First-principles data

SCAN gives MgTe (magnesium telluride) (#225) a calculated direct gap Eg,dir of 2.817 eV. In experiments on MgTe (F-43m), the band gap is 3.6 eV. HSE gives 8H-carborundum (at a pressure of 6 GPa) a calculated direct gap Eg,dir of 3.855 eV. As measured, SiC (cubic, F-43m) at ambient pressure has a smallest direct gap of 6.0 eV (300 K). HSE predicts that RbScIn₂I₆ (#146) has a calculated direct gap Eg,dir of 2.611 eV. r2SCAN+SOC predicts that Lu2Se3 (C2/c) has a calculated direct gap Eg,dir of 1.727 eV. HSE predicts that KNaS (#194) has a calculated direct gap Eg,dir of 3.284 eV. PBE0 predicts that CsKS (#129) has a calculated direct gap Eg,dir of 4.158 eV. WC predicts that In₃NbS₄ (#217) has a calculated direct gap Eg,dir of 1.972 eV. r²SCAN predicts that BaKAuF₆ (#5) has a calculated direct gap Eg,dir of 2.068 eV. vdW-DF2 gives SiBr₄ (silicon(IV) bromide) (#121) (at a pressure of 4 GPa) a calculated direct gap Eg,dir of 3.313 eV. r²SCAN gives Ga₄NP₂As (#8) ((001)-plane biaxial strain: +2.4%) (remark: doubtful: the gap is so narrow that the bands may be crossed or inverted) a calculated direct gap Eg,dir of 0.050 eV. HSE gives MgHg₂ZnTe₄ (#156) (applied [11-20]–[0001] shear of +1.12%) a calculated direct gap Eg,dir of 0.858 eV, a ΔE vs. the undeformed cell of 0.177 meV per atom and a τ of 0.151 GPa. rVV10 predicts that BaPb₂S₃ (#71) has a calculated direct gap Eg,dir of 1.623 eV. HSE predicts that L21 NbRu₂Al ([111] axis strained uniaxially by +1%) (remark: doubtful) has a calculated direct gap Eg,dir of 0.529 eV. HSE gives ScLu₂AlO₆ (#12) (in the unit cell of ScIn₂AlO₆) a calculated direct gap Eg,dir of 5.672 eV. GGA-PBEsol predicts that ilmenite-type ZnSnO3 (R-3) (+1.5% biaxial strain in the (0001) plane) has a calculated direct gap Eg,dir of 1.394 eV. Experiment gives unstrained ZnSnO3 (R-3) a band gap of 3.7 eV (powder, optical absorption). SCAN0 gives ZrMo₂O₈ (zirconium(IV) molybdate) (#164) a calculated direct gap Eg,dir of 5.746 eV.